Computed values

We ran CHGNet 0.3.0 (machine-learned potential) on AlVO4 (I-4m2) (+0.5% biaxial strain in the (100) plane) and found that its volume is 11 Å³ per atom.
We ran r2SCAN+D3(BJ) on Cl3 P1 (P63) (remark: doubtful) and found that its volume is 29 Å³ per atom.
We ran GGA-PBEsol on O3 Si1 Zn1 (Ibam) (started as Ibam) and found that its energy of formation is -2.3 eV per atom. Measurements on O3 Si1 Zn1 (phase not stated) find a formation enthalpy of -1260 kJ/mol (298 K).
When Pb2 Se3 Sn1 (Cmcm) is calculated with optB88-vdW (remark: doubtful: it includes the strain energy of another functional's geometry), the energy of formation is -0.5 eV per atom.
When Hf3ZrO8 (P-43m) is calculated with HSE06 hybrid DFT, the calculated smallest direct gap is 5.998 eV.
We ran CHGNet 0.3.0 (machine-learned potential) on In2 O1 (Pn-3m) and found that its longitudinal speed of sound in a polycrystal is 2.841 km/s, its transverse speed of sound in a polycrystal is 0.611 km/s and its elastic Debye temperature is 73.36 K.
We ran HSE06@PBE on Ge1 O6 Si2 (C2) (+3% shear strain between [010] and [100]) and found that its calculated smallest direct gap is 6.821 eV.
When In1 La1 Pt1 Si2 (Pmm2) (-1% uniaxial strain along [100]) is calculated with GGA-PBE, the volume is 21 Å³ per atom.
We ran GGA-PBE on L12-ordered Fe3Pt and found that its volume is 13 Å³ per atom. In experiments on it, the volume is 14.49 Å³/atom (diffraction).
We ran DFT-LDA on an atomically thin sheet of Al5 In1 Se3 Te3 (+1% biaxial strain in its plane) (remark: doubtful) and found that its ionization potential is 5.5 eV.
We ran LDA+U on 2H-BaMnO3 (P63/mmc) and found that its largest spin moment on one atom is 2.969 μB. When BaMnO3 (P63/mmc) is measured, the ordered moment is 1.31 μB (for Mn, 1.7 K, neutron powder diffraction).
When Fe3 Ni1 O4 (Pmmm) (-1% biaxial strain in the (001) plane) is calculated with DFT-LDA, the largest spin moment on one atom is 3.635 μB.